[GGA-PBEsol] Li2AgPS4 (I-42m): volume per atom = 19 Å^3/atom
[HSE] HgS2Zn (Pmn21, #31): volume per atom = 24 Å^3/atom
[r²SCAN] Ag3AuSe2 (R32, #155), under uniaxial strain of +2% in the [11-20] direction: volume per atom = 22 Å^3/atom [observed: unstrained Ag3AuSe2 (I4132): volume 20.52 Å³/atom (diffraction)]
[r²SCAN] CoMg2PtSb2 (P-4m2, #115): volume per atom = 19 Å^3/atom
[vdW-DF3-opt2] Ca3F3N (Pm-3m, #221): volume per atom = 16 Å^3/atom
[r²SCAN] MgHgSn2As4 (I-4): volume per atom = 28 Å^3/atom
[optB86b-vdW] BaLa2ZrO6 (R3): volume per atom = 17 Å^3/atom
[GGA-PBEsol] AlN6Sc4Y (Pmmm, #47): volume per atom = 11 Å^3/atom
[AM05] Ta3W5 (Cmmm, #65): volume per atom = 16 Å^3/atom
[PET-MAD-S 1.6 (machine-learned potential)] BaInZn3 (I4mm, #107): volume per atom = 24 Å^3/atom
[r²SCAN] BaHN (I4mm, #107): volume per atom = 17 Å^3/atom
[r2SCAN+D3(BJ)] 1T-Se2V: volume per atom = 20 Å^3/atom